Computed values

| crystal | space group | system | functional | remark | result | measured |
|---|---|---|---|---|---|---|
| Ta4Pt5Pd | P4/mmm | +4.5% uniaxial strain along [100], other dimensions held | PBEsol | - | density of states within about 0.2 eV of the Fermi level 0.742 states/eV per atom; uniaxial stress, positive in tension 14.80 GPa | - |
| cubic Ba2TlSbO6 | Fm-3m | -3% biaxial strain parallel to (001) | PBEsol | - | energy relative to the unstrained cell 23.49 meV/atom; mean in-plane stress, positive in tension -8.809 GPa | - |
| tetragonal CrPt2Ga | P4/mmm | - | AM05 | - | magnetic moment 0.00 μB per atom | - |
| monoclinic V3SnO8 | P2 | - | LDA | - | magnetic moment 0.24 μB per atom | - |
| C10H15N3O8 | P1 | - | vdW-DF2 | - | volume 8.9 Å³ per atom | volume = 8.78 Å³/atom (291 K, diffraction) |
| tetragonal V3In | P4/mmm | - | vdW-DF2 | - | elastic constant C13 85.62 GPa; elastic constant C33 154.9 GPa; elastic constant C44 61.24 GPa; Poisson's ratio (Hill average) 0.290; longitudinal speed of sound in a polycrystal 5.342 km/s; transverse speed of sound in a polycrystal 2.904 km/s | - |
| cubic PbSrBiSbO6 | F-43m | - | HSE06 | - | computed band gap 2.22 eV | - |
| NaPbLaBr6 | P3 | - | HSE06 | - | computed band gap 4.31 eV | - |
| monoclinic Cu2Te2Se | C2/m | fixed Ag2Te2Se cell | HSE06 | - | computed band gap 0.00 eV | - |
| monoclinic Ag3Cu5 | P2/m | ε_biax = +3% in the (001) plane, all other strains zero | r2SCAN | - | mean distance to the nearest neighbour 2.662 Å; shortest distance from Ag to its first shell of neighbours 2.649 Å; longest distance from Ag to its first shell of neighbours 2.876 Å | - |
| V2ReS6 | Cm | -1.5% uniaxial strain along [010] | r²SCAN+D3(BJ) | - | computed band gap 0.00 eV | - |
| tetragonal MgIn2 | I4/mmm | uniaxial strain ∥ [110]: +3% | MACE-MPA-0 (machine-learned potential) | - | volume 24.9 Å³ per atom | - |
| Ge2Sn4Se5Te | P3m1 | +4.5% shear strain between [1-100] and [11-20] | r2SCAN | doubtful: the gap is so narrow that the bands may be crossed or inverted | computed band gap 0.03 eV | - |
| tetragonal Co2NiIn3 | I4/mmm | I4/mmm-ordered, unlike-pair fraction 67% | r2SCAN | doubtful: it includes the strain energy of another functional's geometry | energy relative to the P4/mmm order -9.104 meV/atom | - |
| hexagonal Au2Sn3 | P6_3/mmc | - | PET-OMat-S (machine-learned potential) | - | shear modulus (Hill average) 8.79 GPa; Young's modulus (Hill average) 25.23 GPa; elastic constant C11 75.61 GPa; elastic constant C12 60.63 GPa; elastic constant C13 57.10 GPa; elastic constant C33 75.21 GPa | - |
| monoclinic ScInGaAlAs4 | Pm | - | PET-OMAD-S (machine-learned potential) | - | volume 25.3 Å³ per atom | - |
| orthorhombic WRu2Al6 | Fmmm | - | MS0 | - | density of states within about 0.2 eV of the Fermi level 0.690 states/eV per atom | - |
| rhombohedral La2Mn17 | R-3m | - | PBEsol | doubtful | lowest optical phonon at the zone centre (negative if imaginary) 95.51 cm⁻¹ | - |
| WO2 | I41/a | - | r²SCAN+D3(BJ) | - | volume 11.0 Å³ per atom | WO2 (P21/c): volume = 11.09 Å³/atom (diffraction) |
| tetragonal Ni8Zn | I4/mmm | uniaxial strain ∥ [110]: -1% | PET-OMat-S (machine-learned potential) | - | volume 11.0 Å³ per atom | - |
| tetragonal Mn2FeGe | P4/mmm | - | rMS-RPBEl | - | magnetic moment 1.52 μB per atom | - |
| monoclinic CrRuFe2P4 | Pm | - | TM | - | density of states within about 0.2 eV of the Fermi level 0.356 states/eV per atom; spin polarisation near the Fermi level -61.56 %; largest spin moment on one atom 1.136 μB | - |
| monoclinic Al2Ga2STe5 | Cm | - | r2SCAN | - | formation energy -0.55 eV per atom | - |
| trigonal TiNbMn4 | P-3m1 | - | AM05 | doubtful: it includes the strain energy of another functional's geometry | formation energy -0.27 eV per atom | - |
| tetragonal Au2CuTiTe4 | I-42m | - | PET-MAD-S 1.6 (machine-learned potential) | - | elastic constant C44 4.87 GPa; Poisson's ratio (Hill average) 0.464 | - |
| monoclinic LiAg2VS3Se | Cm | - | r2SCAN | - | elastic Debye temperature 167.0 K | - |
| chalcopyrite AgAlSe2 | - | uniaxial strain ∥ [001]: +0.5% | WC | - | computed smallest direct gap 1.033 eV | unstrained AgAlSe2 (chalcopyrite, I-42d): band gap = 2.55 eV |
| hexagonal LaCuS2 | P6_3/mmc | - | r2SCAN | - | formation energy -1.56 eV per atom | - |
| SrVB4 | P6/mmm | on the lattice of SrTiB4 | r2SCAN | - | computed band gap 0.00 eV | - |
| tetragonal VNi7Ge2 | I4/mmm | - | MACE-MPA-0 (machine-learned potential) | - | elastic constant C44 77.95 GPa; Poisson's ratio (Hill average) 0.343; longitudinal speed of sound in a polycrystal 5.415 km/s; transverse speed of sound in a polycrystal 2.644 km/s; elastic Debye temperature 379.0 K | - |
| monoclinic AgAlGeS4 | C2 | - | PBEsol | - | electron effective mass 0.81 electron masses | - |
| triclinic Ga2Al2BAs5 | P1 | P1-ordered, unlike-pair fraction 53% | PBEsol | doubtful: it relaxed to a cell whose proportions differ from the given one's by over 8% | computed band gap 0.67 eV | - |